{"compound": "BaMg2Sn2", "space_group": "P4/nmm", "method": "r2SCAN", "D_calc [g/cm³]": 4.81, "energy above the convex hull of competing phases [meV/atom]": 10, "cohesive energy of the solid [eV atom⁻¹]": 2.96, "electronic density of states at the Fermi level N(EF) [per eV per atom]": 0.22}
{"compound": "iron vanadium oxide (FeV₂O₆)", "space_group": "#15", "method": "r2SCAN+U", "volume per atom [Å3/atom]": 13.6}
{"compound": "Ba8Nb7O24", "space_group": "P3m1", "method": "r2SCAN", "calculated Eg [eV]": 0.00}
{"compound": "SrLaMgTaO₆ (11-3)", "space_group": "#7", "method": "r2SCAN", "E_surf [J/m2]": 1.39}
{"compound": "strontium scandium sulfide (SrSc₂S₄)", "space_group": "#62", "system": "(101) surface plane", "method": "r2SCAN", "E_surf [J/m2]": 0.80}
{"compound": "Tb2TeS2", "space_group": "Pnma", "system": "temperature: 300, mass of: S, mass: 127.6", "method": "Boltzmann equation in the hybrid HSE06, with S's mass set to 127.6", "average lattice thermal conductivity at 300 K from the Boltzmann transport equation (HSE06, mass of one element changed) [W/(m K)]": 1.53, "largest eigenvalue of the κl tensor at 300 K (Peierls–Boltzmann equation, HSE06, mass of one species rescaled) [W/(m K)]": 2.09, "lattice thermal conductivity along the least conductive direction at 300 K (BTE, HSE06, atomic mass of one element changed) [W/(m K)]": 1.16, "κL,max/κL,min at 300 K (HSE06 phonon BTE, mass of one element altered)": 1.80, "average κL without isotope scattering at 300 K (HSE06 BTE, one element's mass modified) [W/(m K)]": 1.55, "average fractional linewidth Γ/ω at T = 300 K from the HSE06 phonon BTE with a fictitious mass for one atomic species [%]": 1.84}
{"compound": "β-FeMoO4", "space_group": "C2/m", "system": "temperature: 300", "method": "Boltzmann equation in PET-OMat, on a structure that the potential relaxed and DFT didn't", "mean frequency-normalised phonon linewidth at 300 K from MLIP-based Boltzmann transport [%]": 5.83, "fractional contribution of the wave-like channel to κph at T = 300 K from the BTE using a machine-learning potential (MLP) [%]": 31.11, "relative contribution of four-phonon processes to the scattering of heat-carrying modes at 300 K, from the Boltzmann transport equation with a machine-learned potential [%]": 18.3, "phonon mean free path at 50% cumulative lattice thermal conductivity at 300 K (BTE, machine-learning potential) [nm]": 10.4}
{"compound": "monoclinic Cu₂SiS₃", "space_group": "#9", "method": "HSE06", "calculated Eg^dir [eV]": 2.51, "experiment": "band gap = 2.56 eV (powder)"}
{"compound": "Y₂TeSe₂", "space_group": "#71", "method": "phonons at Γ and the response to a field (r2SCAN)", "AMSET input static dielectric constant ε0": 14.4, "ħω_po [meV]": 26}
{"compound": "copper magnesium indium selenide (CuMg₂InSe₄)", "space_group": "#82", "method": "r2SCAN", "formation enthalpy [eV atom⁻¹]": -1.00}
{"compound": "Sb₄PTe₇", "space_group": "#164", "method": "rev-vdW-DF2", "volume per atom [Å3/atom]": 31.0}
{"compound": "lutetium beryllium oxide (Lu₂BeO₄)", "space_group": "#62", "method": "r2SCAN", "shear modulus G [GPa]": 69, "Young's modulus E [GPa]": 177}